Computed values

KInGe (space group P-6m2) / r2SCAN+rVV10 / ΔH$_f$: -0.22 eV/atom
NbVIr$_2$O$_8$ (space group No. 71) / DFT (LDA) (remark: doubtful: it includes the strain energy of another functional's geometry) / ΔH$_f$: -2.08 eV/atom
Pb$_6$S$_5$ (space group No. 12), +2% biaxial strain parallel to (001) / HISS / E$_{strain}$: 3.571 meV/atom / average in-plane normal stress (+ tensile, − compressive): 1.041 GPa
CsI2 (space group C2/m) / DFT-PBEsol / volume per atom: 52.0 Å³/atom
RbAgSe (space group No. 194) / DFT-PBEsol / lowest optical phonon frequency at Γ (imaginary shown as negative): 41.71 cm-1
Mg$_3$Ni$_5$PdSb$_3$ (space group No. 44) / GAM / ΔH$_f$: -0.31 eV/atom
ZrPdSn (space group No. 186) / MS1 / volume per atom: 20.0 Å³/atom [lab value: ZrPdSn (F-43m): volume = 21.05 Å³/atom (diffraction)]
La$_2$PdSi (space group No. 38) / DFT-PBEsol (remark: without LO-TO splitting) / maximum zone-center phonon frequency (no LO-TO splitting): 252 cm-1
HfMoS$_4$ (space group No. 160) / optB88-vdW / calculated electronic band gap: 0.00 eV
BaMoBiO$_6$ (space group No. 149) / PBEsol+U / calculated electronic band gap: 0.00 eV
CdRhNiHg (space group F-43m) / DFT-PBEsol (remark: without LO-TO splitting) / maximum zone-center phonon frequency (no LO-TO splitting): 194 cm-1
KNa$_2$Ag$_3$SbP (space group No. 160) / DFT (r2SCAN) / conduction-band effective mass: 0.26 m₀
ordered Ge$_{0.5}$Si$_{0.5}$O$_2$ (space group No. 65), -2% biaxial strain parallel to (001) / DFT-PBEsol / E$_{strain}$: 10.89 meV/atom / average in-plane normal stress (+ tensile, − compressive): -10.04 GPa
InGa5P3As3 (space group P3m1) / DFT (r2SCAN) (remark: without LO-TO splitting) / maximum zone-center phonon frequency (no LO-TO splitting): 373 cm-1
CdHg$_2$ZnS$_4$ (space group No. 8), -1.5% axial strain along [100] at fixed cross-section / DFT (r2SCAN) / E$_{strain}$: 1.762 meV/atom / uniaxial stress (+ tensile, − compressive): -1.569 GPa
PtNi$_3$Se$_6$ (space group No. 146) / PBEsol+DMFT / maximum long-time d-shell magnetic moment in the paramagnetic phase: 0.149 Bohr magnetons / max. d-shell μ$_{inst}$: 1.020 Bohr magnetons / quasi-particle mass in units of the bare band mass: 1.218